Calculations on cubic Pb4TeS3 (No. 221) with DFT (PBE) yield an average volume per atom of 30 Å3/atom.
With SevenNet-0 (machine-learned potential), we obtain for rhombohedral HfTaVC2 (No. 160) an average volume per atom of 13 Å3/atom.
With PBE+D3(BJ), we obtain for trigonal Al2PSb (No. 156) (-1.5% biaxial strain in the (0001) plane) an average volume per atom of 24 Å3/atom.
With DFT (PBEsol), we obtain for cubic HfPdSi (No. 216) an average volume per atom of 18 Å3/atom. Experimentally, HfPdSi (Pnma) has a volume of 16.05 Å³/atom (diffraction).
With EAM (force field), we obtain for L12 AuCu3 (No. 221) (at 12 GPa) an average volume per atom of 12 Å3/atom. Experimentally, AuCu3 (Pm-3m) at ambient pressure has a volume of 13.08 Å³/atom (diffraction).
With DFT (PBEsol), we obtain for rhombohedral diyttrium carbide (No. 166) (+3% biaxial strain in the (0001) plane) an average volume per atom of 23 Å3/atom. In experiments on unstrained Y2C (R-3m), the volume is 22.71 Å³/atom (diffraction).
Calculations on trigonal BeZnS2 (No. 156) (-1% uniaxial strain along [0001]) with SevenNet-0 (machine-learned potential) yield an average volume per atom of 17 Å3/atom.
With PW91, we obtain for zinc-blende ZnSe (+0.75% biaxial strain in the (001) plane) an average volume per atom of 24 Å3/atom. Measurements on unstrained ZnSe (F-43m) find a volume of 22.55 Å³/atom (diffraction).